First-principles data

When SrIn2Ge2 (P-3m1) is calculated with DFT (r2SCAN), the volume per atom is 26.7 A^3/atom.
When LiNbO₃ (P2₁/c) is calculated with DFT (r2SCAN), the volume per atom is 12.0 A^3/atom. When LiNbO3 (R3c) is measured, the volume is 10.62 Å³/atom (diffraction).
When LaMgCu₄Al₂ (R3̄m) is calculated with DFT (r2SCAN), the volume per atom is 17.2 A^3/atom.
When TiO(SeO4) (C2/c) is calculated with DFT (r2SCAN), the volume per atom is 13.2 A^3/atom.
We ran r²SCAN+rVV10 on C₁₆H₁₂Cu₂HgI₄N₂S (C2/c) and found that its volume per atom is 14.5 A^3/atom.
We ran DFT (r2SCAN) on YMg₅Pt (Cmcm) and found that its volume per atom is 21.9 A^3/atom.
When La₅Ru₂Au (I4/mcm) is calculated with DFT (r2SCAN), the volume per atom is 27.5 A^3/atom.
When AcRuSbO (P4/nmm) is calculated with DFT (r2SCAN), the volume per atom is 21.5 A^3/atom.
When MgSc2S3 (Pnma) is calculated with DFT (r2SCAN), the volume per atom is 17.7 A^3/atom.
When MnNi₅Si (P4/mmm) is calculated with DFT (r2SCAN), the volume per atom is 11.6 A^3/atom.
We ran DFT (r2SCAN) on Ba₄InGe₃ (Pmm2) and found that its volume per atom is 35.3 A^3/atom.
We ran DFT (r2SCAN) on Sc₃OsZn₂ (Cmmm) and found that its volume per atom is 17.8 A^3/atom.